1. monoclinic W2Mo2S5Te3 (Pm, monoclinic), W_Mo^{×} (next to 4 S and 2 Te), 24-atom cell, from the pure elements: rVV10 energy of formation 0.37 eV
2. tetragonal In2Al2AsSb3 (P-4m2, tetragonal), Sb_In^{×}, 32-atom cell, from the pure elements: MACE-MPA-0 (machine-learned potential) energy of formation 0.93 eV
3. monoclinic Ni2Al5 (C2/c, monoclinic), (001)-oriented surface, 13.2 Å film: HSE03 electronic DOS in a window of about ±0.2 eV centered on the Fermi energy 0.340 states/eV per atom
4. Fe3Pt4Ni2 (C2/m), (100) surface, 11.8 Å film: r2SCAN surface energy σ 2.15 J m⁻²
5. orthorhombic MgAu6Zn5 (Immm, orthorhombic), (001)-oriented surface, 19.7 Å film: HISS electronic DOS in a window of about ±0.2 eV centered on the Fermi energy 0.229 states/eV per atom
6. hexagonal Ni3Fe (P6_3/mmc, hexagonal): SCAN+rVV10 (remark: doubtful: it includes the strain energy of another functional's geometry) formation enthalpy -0.13 eV per atom
7. monoclinic Hf2NbSnS8 (P2/m, monoclinic), As_S (next to 1 Hf and 2 Sn), 1 in 16: rVV10 electronic DOS in a window of about ±0.4 eV centered on the Fermi energy 0.253 states/eV per atom
8. orthorhombic In5Ga2Sb7 (F222, orthorhombic): LDA (remark: doubtful: it includes the strain energy of another functional's geometry) formation enthalpy 0.02 eV per atom
9. tetragonal LaRhGa4Si2 (P4/mmm, tetragonal): HSE06 elastic stiffness constant C33 151.2 GPa, elastic stiffness constant C44 54.22 GPa, Hill-averaged Poisson ratio 0.327, longitudinal wave velocity of the polycrystalline aggregate 4.840 km/s, polycrystalline transverse sound velocity 2.455 km/s, θD from elastic constants 311.0 K
10. orthorhombic BaSrCa6Se8 (Imm2, orthorhombic): SOGGA mean atomic volume 27.1 A^3/atom
11. CuMn2Ge2 (Pmma): HISS electronic DOS in a window of about ±0.4 eV centered on the Fermi energy 0.253 states/eV per atom, spin polarization around the Fermi energy 1.24 %, highest spin magnetic moment among all atomic sites 3.904 μB
12. KHg2AlS4 (I222), neutral Hg-on-Al antisite, 32-atom cell, from the pure elements: MACE-MPA-0 (machine-learned potential) energy of formation 3.42 eV
13. monoclinic Na2In2GeSe6 (Cc, monoclinic): HSE06 computed largest energy gap near the Fermi level 2.349 eV, computed energy of the lowest unoccupied state relative to the highest occupied state 2.349 eV [experiment: band gap = 2.47 eV (powder, UV-vis-NIR diffuse reflectance)]
14. rhombohedral Y2GeCl2 (R-3m, rhombohedral): r2SCAN mh* (harmonic average over directions) 0.555 m_e
15. monoclinic LiInP2O7 (P2_1, monoclinic): HSE06 computed largest energy gap near the Fermi level 6.208 eV, computed energy of the lowest unoccupied state relative to the highest occupied state 6.208 eV
16. tetragonal CaLa4Au5 (P4/mmm, tetragonal), (101)-oriented surface, 10.8 Å film: r2SCAN electronic DOS in a window of about ±0.2 eV centered on the Fermi energy 0.799 states/eV per atom